Formula	Space group	System	Theory	Computed energy gap [eV]	measured
InGaO3	C2/m	at 4 GPa	mBJ	3.68	InGaO3 (β-Ga2O3 type, C2/m) at ambient pressure: band gap = 3.3 eV (approximate)
SnCdTe2	P-6m2	-	rev-vdW-DF2	0.00	-
HfSi5N8	Pm	-	HSE06@PBE	4.36	-
RhPtCu6	P-6m2	-	DFT (PBE)	0.00	-
TiTa2NbN4	R3m	at 6 GPa	r2SCAN meta-GGA	0.00	-
ordered Al1.5Ga0.5O3	R3	-	PBE0@PBE	7.42	Al1.5Ga0.5O3 (alloy, R-3c): band gap = 7.88 eV (film, XPS energy-loss onset)
hafnium tetrabromide (HfBr4)	P-43m	-	r2SCAN+D3(BJ)	4.33	-
Ga2GeSiO7	Cm	-	DFT (PBEsol)	2.80	-
ordered MoS0.5Se1.5	P-3m1	P-3m1 order with 5% unlike pairs	HSE06@PBE	0.89	-
Sr2CuAsO6	Fm-3m	-	DFT (PBE)	0.00	-
Ru2CoNiSi8	C2/m	+2% biaxial strain in the (001) plane	DFT-LDA	0.00	-
Ge2ZrTiO6	P4mm	-	SCAN	1.83	-
Al2BN3	-	two-dimensional structure	PBE+D3	3.74	-
MoOSe	P4/nmm	-	r2SCAN meta-GGA	0.00	-
GeS	-	sheet	DFT (PBE)	1.78	-
ordered W0.5Mo0.5	Ama2	+1.6% biaxial strain in the (010) plane, other dimensions held	r2SCAN meta-GGA	0.00	-
SnZnTe2	P-6m2	-	r2SCANh	1.43	-
NbNiCo2	P4/mmm	on the lattice of NbRhCo2	r2SCAN meta-GGA	0.00	-
MgGeP2	I-42d	on the lattice of MgSiP2	DFT (PBE)	1.22	unstrained MgGeP2 (sphalerite, F-43m): band gap = 2.0 eV
ordered Mg0.5Zn0.5F2	P-421m	+2% biaxial strain in the (001) plane	PBE+D3	4.62	-
Au2Se2Te	-	sheet	HSE06 hybrid DFT	0.00	-
W2MoO9	Cmmm	+1.5% shear strain between [100] and [010]	DFT (PBE)	0.30	-
HfTaTi2Si4	Pmmm	-	RPBE	0.00	-
InGaScAlO6	Cm	+1.2% biaxial strain in the (001) plane	PBE0	5.21	-